crystal	space group	case	method	remark	result	measured
fergusonite NbLaO4	C2/c, #15	-	HSE06	-	calculated smallest direct gap 5.533 eV	band gap 4.35 eV (monoclinic fergusonite, powder, UV-vis diffuse reflectance)
Tl2PdF6 (10-10) surface	P-3m1, #164	10.2 Å thick	HSE06	-	calculated smallest direct gap 3.744 eV	-
InSb5Se4Te5	Cm, #8	atomically thin sheet, 1L nanosheet	HSE06+D3	-	calculated smallest direct gap 1.088 eV	-
Pb2CdSeTe2	C2/m	-	LDA	-	calculated smallest direct gap 0.692 eV	-
Ga2TeS	C2/m	-	HSE06+D3	-	calculated smallest direct gap 1.482 eV; hole mass (harmonic mean over directions) 0.363 m_e	-
Ag2ThBa2Se5 (100) surface	C2/m, #12	6.3 Å thick	HSE06	-	calculated smallest direct gap 1.256 eV	-
Ba2PtPd	P21/m	(010) surface, 6.9 Å film	r2SCAN	doubtful: the gap is so narrow that the bands may be crossed or inverted	calculated smallest direct gap 0.191 eV	-
PbKF2Br (100) surface	Cmcm, #63	8.9 Å thick	HISS	-	calculated smallest direct gap 5.440 eV	-
LuYO4	Cm	(010) surface, 9.1 Å film	r2SCAN	-	calculated smallest direct gap 3.137 eV	-
Sc2Se3	Fddd	-	r2SCAN+D3(BJ)	-	calculated smallest direct gap 1.002 eV	band gap 2.13 eV
Cs2PoI6 (111) surface	Fm-3m, #225	20.3 Å thick	HSE06	-	calculated smallest direct gap 2.574 eV	-
AlIn4As3Sb2 (010) surface	Cm, #8	8.7 Å thick	r2SCAN+D4	-	calculated smallest direct gap 1.262 eV	-
AlSc5N6 (010) surface	Cmmm, #65	6.6 Å thick	r2SCAN	-	calculated smallest direct gap 0.944 eV	-
YHOSe	P2_1/m, #11	-	r2SCAN+D3(BJ)	-	calculated smallest direct gap 3.156 eV	-
GeTe	P212121	sheet, 2 layers	HSE03	-	calculated smallest direct gap 1.342 eV	-
Cs5F4Cl	C2/m, #12	-	r2SCAN	-	calculated smallest direct gap 5.802 eV	-
Pb2Sn2HgS5	Cm	(010) surface, 8.3 Å film	LDA	-	calculated smallest direct gap 1.238 eV	-
CdMgSSe (010) surface	Cm, #8	6.3 Å thick	PBEsol	-	calculated smallest direct gap 2.346 eV	-
Sn3P4 (11-20) surface	R-3m, #166	10.2 Å thick	HISS	doubtful	calculated smallest direct gap 0.260 eV	-
Ge2STe (11-20) surface	R3m, #160	6.0 Å thick	HSE06	-	calculated smallest direct gap 0.954 eV	-
Ge (001) surface	P4_2/mnm, #136	slab thickness 10.0 Å, H-passivated	HSE06	-	calculated smallest direct gap 2.361 eV; surface energy relative to the bulk and H2 molecules 0.119 J/m²	-
MgS2C2O6F6	R-3, #148	atomically thin sheet, 1L nanosheet	TASK	doubtful	calculated smallest direct gap 8.745 eV	-
TaSnO3 (100) surface	C2, #5	5.2 Å thick	HSE06	-	calculated smallest direct gap 1.931 eV	-
Ga6Te3SeS2	Cm, #8	atomically thin sheet, 1L nanosheet	HSE06+D3(BJ)	-	calculated smallest direct gap 2.546 eV	-